Simulation summary

1. trigonal C4Hf3Ta2 (space group P-3m1): DFT (r2SCAN) shear modulus μ 187 GPa, E-modulus 451 GPa
2. cubic Ru2TaZn (space group Fm-3m): DFT (r2SCAN) shear modulus μ 96 GPa, E-modulus 255 GPa
3. trigonal AlBaCuS7Si2 (space group P31): DFT (r2SCAN) shear modulus μ 17 GPa, E-modulus 44 GPa
4. ZnSc4N3 (space group P63/mmc): DFT (r2SCAN) shear modulus μ 75 GPa, E-modulus 191 GPa
5. tetragonal HfInTe (space group P4/nmm): DFT (r2SCAN) shear modulus μ 50 GPa, E-modulus 126 GPa
6. rhombohedral HfN3Ta4 (space group R-3m): DFT (r2SCAN) shear modulus μ 116 GPa, E-modulus 306 GPa
7. tetragonal ordered Mg0.5Hg0.5Te (space group I-42d): r2SCAN+rVV10 shear modulus μ 13 GPa, E-modulus 35 GPa
8. tetragonal AlIr4Li2Ta (space group P4/mmm): DFT (r2SCAN) shear modulus μ 106 GPa, E-modulus 275 GPa
9. CsK3Ge9 (space group I4mm): DFT (r2SCAN) shear modulus μ 6 GPa, E-modulus 16 GPa
10. orthorhombic Al4IrNi8PtTi2 (space group Cmm2): DFT (r2SCAN) shear modulus μ 47 GPa, E-modulus 131 GPa
11. rhombohedral CW (space group R3m): DFT (r2SCAN) shear modulus μ 262 GPa, E-modulus 645 GPa [experiment: CW (P-6m2): shear modulus 304 GPa (polycrystal, ultrasonic velocities to 14 GPa); CW (simple hexagonal, P-6m2): Young's modulus 696 GPa]
12. rhombohedral InLiO4Zn2 (space group R-3m): DFT (r2SCAN) shear modulus μ 43 GPa, E-modulus 116 GPa
13. orthorhombic AlNiSc (space group Cmcm): DFT (r2SCAN) shear modulus μ 68 GPa, E-modulus 172 GPa
14. trigonal As2Mg4O9 (space group P-3c1): DFT (r2SCAN) shear modulus μ 96 GPa, E-modulus 241 GPa
15. monoclinic O19Zn20 (space group Pm): DFT (r2SCAN) shear modulus μ 43 GPa, E-modulus 117 GPa
16. monoclinic Ge2O7Si2 (space group C2/c): DFT (r2SCAN) shear modulus μ 61 GPa, E-modulus 153 GPa
17. rhombohedral Ni3PW2 (space group R-3m): DFT (r2SCAN) shear modulus μ 151 GPa, E-modulus 388 GPa
18. cubic KO3Ta (space group Fd-3m): DFT (r2SCAN) shear modulus μ 92 GPa, E-modulus 226 GPa [experiment: KO3Ta (Pm-3m): shear modulus 124 GPa, Young's modulus 316 GPa]
19. hexagonal NbP (space group P-6m2): DFT (r2SCAN) shear modulus μ 119 GPa, E-modulus 296 GPa
20. V3Re4Co (space group Im-3m): DFT (r2SCAN) shear modulus μ 144 GPa, E-modulus 372 GPa
21. cubic O2Si (space group I-43m): DFT (r2SCAN) shear modulus μ 24 GPa, E-modulus 51 GPa [experiment: O2Si (amorphous): Young's modulus 73 GPa (bulk); O2Si (amorphous, fused quartz): shear modulus 31 GPa (293 K)]
22. L12 GeNi3: DFT (r2SCAN) shear modulus μ 99 GPa, E-modulus 257 GPa
23. D022 TiAl3 (space group I4/mmm): DFT (r2SCAN) shear modulus μ 97 GPa, E-modulus 228 GPa [experiment: shear modulus 93 GPa (tI8, polycrystal, average of single-crystal constants), Young's modulus 215 GPa]
24. cubic Bi2Cd2O7 (space group Fd-3m): DFT (r2SCAN) shear modulus μ 63 GPa, E-modulus 164 GPa